Simulation summary

1. Pb2GeSTe2 (P3m1): PET-MAD-S 1.6 (machine-learned potential) single-crystal elastic constant C44 18.00 GPa, polycrystalline Poisson's ratio ν (Hill average) 0.271, longitudinal wave velocity of the polycrystalline aggregate 2.703 km/s, aggregate shear-wave velocity V_S 1.514 km/s, Θ_D (elastic) 161.0 K
2. AlInB2Sb4 (P222): GGA-PBEsol ρ_calc 6.556 g/cm3, average nearest-neighbor distance 2.511 Å, a 3.280 Å, unit cell dimension b 6.701 Å, cell parameter along the c axis 7.497 Å, ⟨d_NN⟩ (B site, 6-fold coordination) 2.677 Å
3. GaAl2N3 (P3m1), -0.5% biaxial strain in the (0001) plane: GGA-PBE relative change in the (0001) interplanar spacing 0.257 %
4. ordered In₀.₇₅Ga₀.₂₅Se (P3m1, #156), ε = +1.5% along [11̄00], all other strain components zero: PBE+D3(BJ) average nearest-neighbor distance 2.622 Å, shortest Ga–neighbor distance in the first coordination shell 2.544 Å, d_max from Ga to its first coordination shell 2.631 Å
5. NbWTe4 (P-6m2): rVV10 a 3.665 Å, cell parameter along the c axis 14.12 Å, ρ_calc 7.960 g/cm3, average nearest-neighbor distance 2.804 Å
6. Se₅TaV (I4mm, #107), at a pressure of 4 GPa: CHGNet 0.3.0 (machine-learned potential) (remark: doubtful: it relaxed to a cell whose proportions differ from the given one's by over 8%) volume 32 A^3/atom
7. BiNbO₆Sr₂ (P4/mmm, #123): SevenNet-l3i5 (machine-learned potential) volume 16 A^3/atom
8. ordered AlP₀.₇₅As₀.₂₅ (R3̄m, #166): SevenNet-0 (machine-learned potential) (remark: without LO-TO splitting) highest optical phonon frequency at Γ 352 1/cm
9. CdCuS₂ (P4̄m2, #115): PET-OMat-S (machine-learned potential) single-crystal elastic constant C44 19.27 GPa, polycrystalline Poisson's ratio ν (Hill average) 0.399, longitudinal wave velocity of the polycrystalline aggregate 4.242 km/s, aggregate shear-wave velocity V_S 1.739 km/s, Θ_D (elastic) 210.5 K
10. CoPt₃Si₄ (P2₁/m, #11), biaxial ε_∥ = +3%, (010) plane: DFT-LDA DOS within ~0.4 eV of E_F 0.275 states/eV per atom, energy difference ΔE with respect to the unstrained lattice 18.61 meV per atom, mean biaxial stress (tension positive) 6.556 GPa
11. hcp Al (P6₃/mmc, #194), relaxed from hcp: EAM (force field) Hill-averaged shear modulus G_H 31.61 GPa, isotropic Young's modulus in the Voigt–Reuss–Hill (VRH) scheme 84.09 GPa, single-crystal elastic constant C11 131.0 GPa, single-crystal elastic constant C12 62.28 GPa, single-crystal elastic constant C13 53.96 GPa, single-crystal elastic constant C33 139.9 GPa; vs measured: Al (Fm-3m): shear modulus 27 GPa (291 K); Al (fcc, Fm-3m): Young's modulus 70 GPa
12. SSb₂Te₂, sheet, +2.25% in-plane biaxial strain: PBE+D2 (remark: doubtful) valence band maximum below the vacuum level 5.9 eV
13. cubic perovskite PbSnO3 (Pm-3m): GGA-PBEsol volume 14 A^3/atom; vs measured: PbSnO3 (Fd-3m): volume 15.39 Å³/atom (diffraction)
14. NbRu4MoC6 (P-6m2), +3% uniaxial strain along [0001]: GGA-PBEsol ⟨ε_⊥⟩ -0.806 %
15. LiIrSc2 (Fm-3m): GGA-PBEsol (remark: without LO-TO splitting) highest optical phonon frequency at Γ 401 1/cm
16. Pb2TiNbO6 (P4/mmm): PET-OMat-S (machine-learned potential) (remark: without LO-TO splitting) highest optical phonon frequency at Γ 589 1/cm
17. Al5As2Sb3 (I-4m2), +1% biaxial strain in the (001) plane: PBE+D3(BJ) volume 27 A^3/atom
18. Nb₅Sb₆Ta (Cm, #8): DFT-LDA volume 20 A^3/atom
19. Hf₃S₄Se₄V (P3̄m1, #164): PBE+D3(BJ) formation energy from the elements -1.3 eV atom⁻¹
20. AlP (P6₃mc, #186), in the AlAs lattice: DFT-LDA (remark: without LO-TO splitting) highest optical phonon frequency at Γ 384 1/cm
21. ordered Ga₀.₂₅Al₀.₇₅P₀.₇₅As₀.₂₅ (Cm, #8), biaxial ε_∥ = +2%, (001) plane: HSE06@PBE calculated energy band gap 2.0 eV
22. TiSi (Cmmm), +3% biaxial strain in the (001) plane: DFT-LDA DOS within ~0.2 eV of E_F 0.613 states/eV per atom, mean biaxial stress (tension positive) 5.706 GPa
23. TiMoN2 (P-3m1), at 10 GPa: GGA-PBEsol (remark: doubtful) mean Fermi velocity ⟨v_F⟩ 3.620 10⁵ m/s
24. GaSe, sheet: GGA-PBE valence band maximum below the vacuum level 5.8 eV
25. As₃Sb (Pm, #6): PET-OMat-S (machine-learned potential) volume 25 A^3/atom
26. Li2HfWO6 (R3): GLLB-SC hole conductivity effective mass (directional harmonic mean) 3.254 m₀
27. AlO₆Sc₃ (R3, #146), in the Ga₃AlO₆ lattice: rSCAN calculated E_g^dir 5.292 eV
28. Mo₃S₈Ta (Imm2, #44), ε = +1% along [001], all other strain components zero: vdW-DF energy difference ΔE with respect to the unstrained lattice 1.101 meV per atom, axial stress under uniaxial loading (tensile positive) 1.752 GPa
29. ordered AgAl₀.₅In₀.₅Te₂ (I4̄, #82), biaxial ε_∥ = -1.6%, (001) plane: PET-MAD-S 1.6 (machine-learned potential) volume 32 A^3/atom
30. CrCuTe₂ (P4/mmm, #123): GGA-PBEsol volume 21 A^3/atom
31. CaLi₂ (Fd3̄m, #227): vdW-DF-cx formation energy from the elements 0.0 eV atom⁻¹; vs measured: CaLi2 (P63/mmc): formation enthalpy -8.701 kJ/mol (solution calorimetry in liquid Sn)
32. Pt₂Se₄Te₂V (C2/m, #12): PET-OMat-S (machine-learned potential) formation energy from the elements -0.4 eV atom⁻¹